First-principles data

formula & symmetry & theory & dS/dΩ of the strongest Raman line with ω > 50 cm⁻¹ (HSE06) [10⁻⁹ per cm and steradian] & HSE06-calculated total Raman efficiency S$_{tot}$ for shifts above 50 cm⁻¹ without LO lines [10⁻⁹ per cm and steradian] & strongest-peak-to-total Raman area ratio A$_{peak}$/A$_{total}$ (HSE06) [%] & highest zone-centre vibrational wavenumber from HSE06, excluding the LO shift [1/cm] & expt. \\
\hline
YAG (Y$_3$Al$_5$O$_{12}$) & Ia$\bar{3}$d, cubic & HSE06 hybrid DFT & 9.5 & 50.9 & 19 & 871 & highest zone-centre phonon 857 cm⁻¹ (garnet, powder, 300 K, Raman spectroscopy) \\